{"compound": "Mg2BN2I", "space_group": "C2/c", "method": "SCAN+rVV10", "directional harmonic mean hole mass ⟨1/mh*⟩⁻¹ [mₑ]": 1.320}
{"compound": "AlP", "space_group": "P42/mnm, tetragonal", "system": "+3% equibiaxial strain in (100)", "method": "SG4", "remark": "doubtful", "ε(0)": 11.1, "experiment": "unstrained AlP (zincblende, F-43m): static permittivity = 9.8 (298 K)"}
{"compound": "Ga4B2PSb5", "space_group": "P3m1, trigonal", "method": "MACE-MPA-0 (machine-learned potential)", "heat of formation [eV atom⁻¹]": 0.09}
{"compound": "Hg2Cd3Se5", "space_group": "R3m, rhombohedral", "method": "DFT (PBEsol)", "remark": "without LO-TO splitting", "ω_max(Γ) [1/cm]": 188}
{"compound": "AlIn2ScN4", "space_group": "R3m, rhombohedral", "system": "-1% equibiaxial strain in (0001)", "method": "DFT (PBEsol)", "lattice parameter along the a axis [Å]": 3.128, "cell length c [Å]": 31.02, "density [g/cm^3]": 6.778, "mean nearest-neighbour distance [Å]": 2.196, "shortest Sc–X distance (X in the first shell) [Å]": 2.203, "maximum distance from Sc to its first-shell neighbors [Å]": 2.218}
{"compound": "AlGaN2", "space_group": "R3m, rhombohedral", "system": "(10-10) in-plane biaxial strain of +2%, no out-of-plane cell relaxation", "method": "LMBJ", "calculated lowest direct bandgap [eV]": 3.344}
{"compound": "NaTaOCl4", "space_group": "C2", "system": "-0.8% biaxial strain in the (100) plane", "method": "MACE-MPA-0+D3(BJ) (machine-learned potential)", "V/N [A^3/atom]": 22.5}
{"compound": "2H-GaP", "system": "at 2 gigapascals", "method": "SevenNet-0 (machine-learned potential)", "V/N [A^3/atom]": 20.3, "experiment": "GaP (F-43m) at ambient pressure: volume = 20.24 Å³/atom (diffraction)"}
{"compound": "Ti3Co2Ir3", "space_group": "P-62m", "method": "DFT (r2SCAN)", "V/N [A^3/atom]": 13.7}
{"compound": "LiN3", "space_group": "R-3m, rhombohedral", "method": "DFT (LDA)", "calculated energy band gap [eV]": 3.15}
{"compound": "Sr2IrBiO6", "space_group": "P-1", "system": "on the lattice of Ba2IrBiO6", "method": "DFT (PBEsol)", "near-Fermi-level density of states (DOS, window half-width ≈ 0.2 eV) [states/eV per atom]": 0.547, "electron spin polarization in an energy window around EF [%]": -46.33, "maximum site-projected spin moment [Bohr magnetons]": 0.748}
{"compound": "H2HgNCl", "space_group": "Pmma", "system": "+1% uniaxial strain along [010]", "method": "rVV10", "remark": "without LO-TO splitting", "ω_max(Γ) [1/cm]": 3235}
{"compound": "TaSi", "space_group": "I41md, tetragonal", "method": "RPA@r²SCAN", "heat of formation [eV atom⁻¹]": -0.11}
{"compound": "Zn2Y3Si", "space_group": "P4/mmm, tetragonal", "method": "DFT (PBEsol)", "elastic tensor component C33 [GPa]": 105.2, "elastic tensor component C44 [GPa]": 41.78, "ν_VRH": 0.316, "vL (polycrystal) [km s⁻¹]": 4.524, "vt (polycrystal) [km s⁻¹]": 2.345, "Debye temperature from elastic wave velocities [K]": 281.2}
{"compound": "MnVF6", "space_group": "R-3, rhombohedral", "method": "r²SCAN+rVV10", "remark": "not the ground state", "heat of formation [eV atom⁻¹]": -3.07}
{"compound": "2H-WSe2", "system": "at 4.5 gigapascals", "method": "r²SCAN+D3(BJ)", "ΔV/V [%]": -7.035}
{"compound": "Ta2CrFe", "space_group": "Fm-3m", "method": "DFT (LDA)", "V/N [A^3/atom]": 13.7}
{"compound": "LaSeO", "space_group": "Cmce, orthorhombic", "method": "DFT (LDA)", "V/N [A^3/atom]": 20.0}
{"compound": "GaPd3Ca2", "space_group": "R-3m, rhombohedral", "method": "SCAN", "heat of formation [eV atom⁻¹]": -0.85}
{"compound": "NiAs-type PtSn", "space_group": "P63/mmc", "system": "+1.6% biaxial strain in the (11-20) plane", "method": "DFT (r2SCAN)", "lowest zone-center optical phonon frequency (negative if imaginary) [1/cm]": 70.79}
{"compound": "Zn2MgO3", "space_group": "Immm, orthorhombic", "method": "hybrid DFT (HSE06)", "calculated energy band gap [eV]": 3.53, "experiment": "Zn2MgO3 (alloy, P63mc): band gap = 3.99 eV (film, optical transmission)"}
{"compound": "alpha-Sr2VO4", "space_group": "I4/mmm", "system": "+3% biaxial strain in the (001) plane, other dimensions held", "method": "DFT (LDA)", "magnetic moment [μB per atom]": 0.10}
{"compound": "PdSbAs", "space_group": "Pmn21, orthorhombic", "system": "+0.8% equibiaxial strain in (001)", "method": "DFT (LDA)", "near-Fermi-level density of states (DOS, window half-width ≈ 0.2 eV) [states/eV per atom]": 0.391, "strain energy Es [meV atom⁻¹]": 1.612, "⟨σ∥⟩ (tension positive) [GPa]": 1.617}
{"compound": "Cs2SiCl5I", "space_group": "I4mm", "method": "hybrid DFT (HSE06)", "bulk modulus B [GPa]": 9}
{"compound": "TaS", "space_group": "P63/mmc, hexagonal", "method": "SevenNet-0 (machine-learned potential)", "V/N [A^3/atom]": 15.4}
{"compound": "NbTiS3Te", "space_group": "P3m1", "method": "HSE06+D3(BJ)", "near-Fermi-level density of states (DOS, window half-width ≈ 0.2 eV) [states/eV per atom]": 0.457, "elastic tensor component C11 [GPa]": 80.01, "elastic tensor component C12 [GPa]": 128.7, "elastic tensor component C13 [GPa]": 6.15, "elastic tensor component C33 [GPa]": 81.35, "elastic tensor component C44 [GPa]": 16.19}
{"compound": "Y4SiGeS2", "space_group": "I-4m2, tetragonal", "method": "HSEsol", "remark": "doubtful: the average over energy may be far from the value at the Fermi level itself, and can even change the other way", "near-Fermi-level density of states (DOS, window half-width ≈ 0.2 eV) [states/eV per atom]": 0.130}
{"compound": "K3GeSe3", "space_group": "C2/m, monoclinic", "method": "DFT (PBEsol)", "heat of formation [eV atom⁻¹]": -0.98}
{"compound": "Ga3BiSe6", "space_group": "Pm, monoclinic", "method": "HSE06+D3(BJ)", "heat of formation [eV atom⁻¹]": -0.53}
{"compound": "wurtzite MgTe", "space_group": "P63mc, hexagonal", "system": "-1.5% equibiaxial strain in (0001)", "method": "hybrid DFT (HSE06)", "remark": "without LO-TO splitting", "ω_max(Γ) [1/cm]": 272}
{"compound": "AlGaP2O8", "space_group": "Cm", "method": "DD-r²SCANH+SOC", "calculated lowest direct bandgap [eV]": 8.550}
{"compound": "Cd4CsP3", "space_group": "P4/mmm, tetragonal", "method": "PET-OMat-S (machine-learned potential)", "V/N [A^3/atom]": 27.1}